Calculations on MnLaAs (P4/nmm, no. 129) with HSE06+D3(BJ) (remark: doubtful) yield a lowest ω_opt(Γ) (< 0 if imaginary) of 86.41 1/cm.
With HSE06, we obtain for PbCa2Se3 (P-3m1, no. 164) a V/N of 27.4 Å^3/atom.
Calculations on Nb2Ti (I4/mmm, no. 139) with r²SCAN yield a length of lattice vector a of 3.307 angstrom, a c of 9.706 angstrom, a density ρ of 7.312 g/cm³, an average nearest-neighbor distance of 2.815 angstrom and an average nearest-neighbor distance around Ti (CN = 14) of 3.041 angstrom.
With PET-MAD-S 1.6+D3(BJ) (machine-learned potential), we obtain for Bi2STeF2 (P3m1, no. 156) a bulk modulus B_0 of 37 GPa.
Calculations on Ga4Ca2Sr (Immm, no. 71) with r²SCAN yield a density of states within about 0.2 eV of the Fermi energy of 0.540 states/eV per atom.
Calculations on GaPtHf (P6_3/mmc, no. 194) with HSE06 yield a density of states within about 0.2 eV of the Fermi energy of 0.495 states/eV per atom.
With r²SCAN+SOC, we obtain for B2 VFe (-1% biaxial strain parallel to (001)) (remark: doubtful) a density of states within about 0.2 eV of the Fermi energy of 0.888 states/eV per atom, a highest spin moment of any atom of 2.378 μB and a maximum on-site orbital magnetic moment (absolute value) of 0.039 μB. Experiment gives unstrained VFe (Pm-3m) an ordered moment of 0.9 μB (for Fe, ordered alloy, sublattice average, slight atomic disorder, neutron diffraction).
Calculations on InTi7N2 (Fm-3m, no. 225) with AM05 yield a density of states within about 0.2 eV of the Fermi energy of 1.074 states/eV per atom.
With SevenNet-l3i5 (machine-learned potential), we obtain for InCuGeS4 (I-4, no. 82) (+1% biaxial strain parallel to (100)) a V/N of 23.2 Å^3/atom.
Calculations on CaRbCsFI3 (Imm2, no. 44) with PET-MAD-S 1.6 (machine-learned potential) (remark: without LO-TO splitting) yield a highest optical phonon frequency at Γ of 340 1/cm.
With HSE06, we obtain for Cs2SrMg2S4 (C2/m) (+1.6% biaxial strain in the (001) plane, other dimensions held) (remark: without LO-TO splitting) a highest optical phonon frequency at Γ of 381 1/cm.
With rVV10, we obtain for AlInTe3 (C2/m, no. 12) (remark: without LO-TO splitting) a highest optical phonon frequency at Γ of 306 1/cm.
With r²SCAN+rVV10, we obtain for Co4V4SiGe3 (P-43m, no. 215) (at 16 GPa) a calculated VBM–CBM gap of 0.86 eV.
With PET-OMat-S+D3(BJ) (machine-learned potential), we obtain for NaBeSb (P4/nmm) a formation energy of -0.14 eV per atom.
With PBEsol, we obtain for PtPd5Co2 (I4/mmm, no. 139) a V/N of 13.8 Å^3/atom.
With PBEsol, we obtain for Ca4N2ClI (R-3m, no. 166) (remark: without LO-TO splitting) a highest optical phonon frequency at Γ of 484 1/cm.
With optB88-vdW, we obtain for IO2F (Cc) a V/N of 14.9 Å^3/atom.
Calculations on M-TaYO4 (at 1.5 GPa) with r²SCAN+SOC yield a calculated VBM–CBM gap of 4.66 eV. As measured, TaYO4 (C2/c) at ambient pressure has a band gap of 5.0 eV (transmittance).
Calculations on Al2CuNi2 (P3m1, no. 156) with EAM (force field) (remark: without LO-TO splitting) yield a highest optical phonon frequency at Γ of 320 1/cm.
Calculations on CoB (Cmcm, no. 63) with HISS yield a V/N of 7.4 Å^3/atom. Measurements on CoB (Pnma) find a volume of 7.86 Å³/atom (diffraction).
Calculations on Ga5AlCo4Pt2 (I4/mmm, no. 139) with vdW-DF2 yield a calculated VBM–CBM gap of 0.00 eV.
With HSE06, we obtain for ZrHfAs2S2 (Imm2, no. 44) a calculated VBM–CBM gap of 0.00 eV.
With GFN1-xTB (tight binding), we obtain for 4H-SiC (P6_3mc, no. 186) (+0.5% biaxial strain parallel to (10-10)) a calculated lowest direct bandgap of 3.099 eV. Measurements on unstrained SiC (3C, F-43m) find a smallest direct gap of 5.8 eV (X5v-X1c critical point transition, assigned with band calculation, reflectivity).
Calculations on rock-salt NaBr (Fm-3m) (+1.12% shear strain between [110] and [001]) with HSE06 yield a calculated lowest direct bandgap of 5.317 eV, a strain energy of 0.108 meV atom⁻¹ and a shear stress of 0.115 GPa. As measured, unstrained NaBr (Fm-3m) has a band gap of 7.1 eV.
With sX-LDA, we obtain for Be4Hg2S3Se3 (P3m1, no. 156) a calculated VBM–CBM gap of 1.70 eV.
With r²SCAN, we obtain for Na2SnGeCl6 (R3) (-1.5% uniaxial strain along [1-100]) (remark: doubtful: two programs disagree under PBEsol) a c of 19.74 angstrom and a distance from tin to the furthest atom in its first coordination sphere of 2.571 angstrom.
Calculations on Co6Zn3Si2Ge (Cmmm) with r²SCAN yield a density of states within about 0.4 eV of the Fermi energy of 0.539 states/eV per atom, a highest Gamma-point phonon wavenumber of the calculated cell of 377.8 1/cm and a ΔH_mix relative to Co2ZnSi (P4/mmm) and Co2ZnGe (P4/mmm) of 10.78 meV atom⁻¹.
With rVV10, we obtain for In4O4I3Br (Cm, no. 8) an electron effective mass of 0.14 m_e.
With PET-OMat-S (machine-learned potential), we obtain for MnHg2MgTe4 (P-4m2, no. 115) (remark: not the ground state) a Voigt–Reuss–Hill shear modulus of 12.49 GPa, an E_VRH of 33.53 GPa, an elastic stiffness constant C11 of 57.02 GPa, an elastic stiffness constant C12 of 20.37 GPa, an elastic stiffness constant C13 of 30.35 GPa and an elastic stiffness constant C33 of 42.47 GPa.
Calculations on PtK2S2 (Cmc2_1, no. 36) (at 2 GPa) with vdW-DF3-opt1 yield a V/N of 22.9 Å^3/atom. Experimentally, PtK2S2 (Immm) at ambient pressure has a volume of 23.82 Å³/atom (diffraction).
With PBEsol, we obtain for Ta4CP (C2/m, no. 12) (remark: without LO-TO splitting) a highest optical phonon frequency at Γ of 608 1/cm.
With TASK, we obtain for Cu2MnSiS4 (Pmn2_1, no. 31) a highest spin moment of any atom of 4.429 μB. As measured, it has an ordered moment of 4.1 μB (for Mn, 2 K, neutron powder diffraction).